MgCdGe2As4 (I-4) by B1WC -> theoretical E_g^dir 1.002 eV
bct indium metal, +1.6% uniaxial strain along [110], other dimensions held by vdW-DF2 -> D(E) averaged from about 0.2 eV below to about 0.2 eV above E_F 0.677 states/eV per atom, average Fermi velocity 10.38 10⁵ m/s, Drude plasma energy ħω_p averaged over directions 7.819 eV, orientation-averaged ρλ product 9.270 10⁻¹⁶ Ω m² [measured: unstrained In (I4/mmm): plasma energy 10.9 eV (unrestricted Drude plus two-Lorentz fit)]
full-Heusler TaFe2Al by GGA-PBEsol -> bulk modulus B_0 240 GPa
ordered In0.5Ga2.5BSb4 (#160), -1% uniaxial strain along [11-20] by GGA-PBEsol -> V/N 26.3 Å3/atom